B$_{2}$AsSb (R3m) / r2SCAN / mean electron mass: 0.30 electron masses
hexagonal La$_{2}$O$_{3}$, +1.5% isotropic strain within the (0001) plane / PET-OMat-S+D3(BJ) (machine-learned potential) / volume: 16.4 Å³ per atom [observed: unstrained La2O3 (Ia-3): volume = 18.62 Å³/atom (diffraction)]
ordered HgS$_{0.8}$Se$_{0.2}$ (R3m), at a pressure of 6 GPa / PET-OMat-S (machine-learned potential) / volume: 25.1 Å³ per atom
ordered Sr$_{0.5}$Ca$_{0.5}$SnO$_{3}$ (I$\bar{4}$2m) / PBE (remark: doubtful) / hole mass (harmonic mean over directions): 1.541 m_e
AlGaNP (P3m1), +3% strain along [0001], no Poisson relaxation / PBEsol / lowest optical phonon at the zone centre (negative if imaginary): 121.9 cm⁻¹
NbRuSr$_{2}$O$_{6}$ (P4/mmm) / PW91 / net moment: 0.12 μB per atom
AgAl (C2/m) / PBE / density of states within about 0.2 eV of the Fermi level: 0.373 states/eV per atom / mean Fermi velocity: 9.295 10⁵ m/s
Ga2AlN3 (Imm2), +1% uniaxial strain along [010] / PBEsol / mean electron mass: 0.21 electron masses
Bi2InSbSe6, sheet / PBEsol (remark: doubtful) / electron affinity: 4.79 eV
Na6TiMn2F18 (P-3m1) / PBE+U / volume: 13.8 Å³ per atom
As2S3, sheet, -2% uniaxial strain in its plane, at right angles to a shortest lattice vector / PBEsol / ionization potential: 5.72 eV
PdTiSi$_{2}$ (Pmn2$_{1}$), +2% axial strain in the [100] direction / PBE / lattice constant a: 3.994 Å / lattice constant b: 5.784 Å / lattice constant c: 5.068 Å / density: 5.969 g/cm³ / mean distance to the nearest neighbour: 2.558 Å / shortest distance from Ti to its first shell of neighbours: 2.605 Å
Pb2SeTe (Pmn21) / r²SCAN+rVV10 / density: 8.066 g/cm³ / mean distance to the nearest neighbour: 3.065 Å / lattice constant a: 4.473 Å / lattice constant b: 12.65 Å / lattice constant c: 4.517 Å / mean distance from the Pb site to its 3 nearest neighbours: 3.079 Å
ordered Sn$_{0.5}$Si$_{0.5}$O$_{2}$ (C222$_{1}$), -2% isotropic strain within the (001) plane / PBEsol / calculated smallest direct gap: 2.994 eV
SnSeTe (P$\bar{6}$m2), constrained to the MoSeTe lattice / rev-vdW-DF2 / mean distance to the nearest neighbour: 2.936 Å / mean distance from the Sn site to its 6 nearest neighbours: 2.953 Å
Fe$_{17}$TbTm (R3m) / PBE / lattice constant a: 8.412 Å / lattice constant c: 12.38 Å
NbLaSe$_{4}$ (I4$_{1}$/a), -1% isotropic strain within the (001) plane / optB88-vdW / calculated smallest direct gap: 0.725 eV
Ba$_{2}$SiN$_{2}$Cl$_{2}$ (C2/m), constrained to the Sr$_{2}$SiN$_{2}$Cl$_{2}$ lattice / PBE / mean distance to the nearest neighbour: 2.300 Å / mean distance from the Ba site to its 3 nearest neighbours: 2.634 Å
Tl2VCS (P-6m2) / PBEsol / energy of formation: 0.29 eV per atom
ZnO (P42/mnm), +2% uniaxial strain along [001], other dimensions held / PBE / mean distance to the nearest neighbour: 1.988 Å / shortest distance from Zn to its first shell of neighbours: 1.988 Å / longest distance from Zn to its first shell of neighbours: 2.055 Å
Zr$_{3}$Si$_{3}$N$_{8}$ (R3) / PBEsol / hole mass (harmonic mean over directions): 1.424 m_e
AlRhLi$_{2}$ (F$\bar{4}$3m), +3.6% axial strain in the [110] direction / SCAN / calculated band gap: 0.00 eV
SnHf$_{2}$O$_{6}$ (P$\bar{3}$m1) / PBEsol / lattice constant a: 3.541 Å / lattice constant c: 8.945 Å / density: 9.773 g/cm³ / mean distance to the nearest neighbour: 2.179 Å
ordered RuGe$_{0.5}$Si$_{0.5}$ (P2$_{1}$), +1.5% axial strain in the [010] direction / PBE / lowest optical phonon at the zone centre (negative if imaginary): 128.4 cm⁻¹